First-principles data

We ran r2SCAN0 on B1 gadolinium monoarsenide and found that its length of lattice vector a is 5.897 Å. In the lab, GdAs (Fm-3m) shows a = 5.854 Å.
We ran PBE+U on corundum-type Co4Nb2O9 and found that its Co spin magnetic moment m_s is 2.55 μB. In the lab, it shows an ordered moment of 2.82 μB (trigonal corundum-derived, for Co, 5 K, single crystal neutron diffraction).
We ran vdW-DF2 on α-tin(II) oxide and found that its formation energy per atom is -1.48 eV per atom. As measured, it has a formation enthalpy of -286 kJ/mol (tetragonal).
We ran r2SCAN+D3 on RbCaF3 (space group Pm-3m) and found that its G_iso is 30.5 GPa, its polycrystalline elastic modulus E is 77.6 GPa, its isotropic Poisson's ratio is 0.272, its stiffness matrix element C11 is 126 GPa, its stiffness matrix element C12 is 22.1 GPa and its stiffness matrix element C13 is 22.1 GPa. As measured, RbCaF3 (Pm-3m) has a shear modulus of 27.28 GPa (perovskite, 298 K, Hill average of measured single-crystal constants, ultrasonic pulse) and a Poisson's ratio of 0.27 (cubic perovskite, 298 K, Hill average of measured single-crystal elastic constants, ultrasonic pulse).
We ran BLYP on diamond cubic Si (space group Fd-3m) and found that its G_iso is 63.7 GPa, its polycrystalline elastic modulus E is 150 GPa, its isotropic Poisson's ratio is 0.180, its stiffness matrix element C11 is 145 GPa, its stiffness matrix element C12 is 44.9 GPa and its stiffness matrix element C13 is 44.9 GPa. Measurements on it find a shear modulus of 66.6 GPa (isotropic aggregate from single-crystal elastic constants), a Young's modulus of 162 GPa, a Poisson's ratio of 0.28 (diamond cubic, 300 K, (100) orientation), a C11 of 167.5 GPa (diamond), a C12 of 64.98 GPa and a C13 of 63.9 GPa (single crystal, literature standard; sample axes, axes 1 and 2 not cube axes).
We ran BEEF-vdW on cubic Laves phase HfMo2 and found that its length of lattice vector a is 7.576 Å. In the lab, it shows a = 7.56 Å (C15 Cu2Mg type).
We ran DFT-HSE06 on orthorhombic Sb2Se3 (space group Pnma) and found that its formation energy per atom is -0.27 eV per atom. Experimentally, Sb2Se3 (Pnma) has a formation enthalpy of -0.2668 eV/atom (298.15 K, weighted average of two determinations, calorimetry).
We ran r2SCANh on BaZnF4 (space group Cmc21) and found that its stiffness matrix element C33 is 87.1 GPa, its stiffness matrix element C44 is 20.8 GPa and its stiffness matrix element C66 is 30.1 GPa.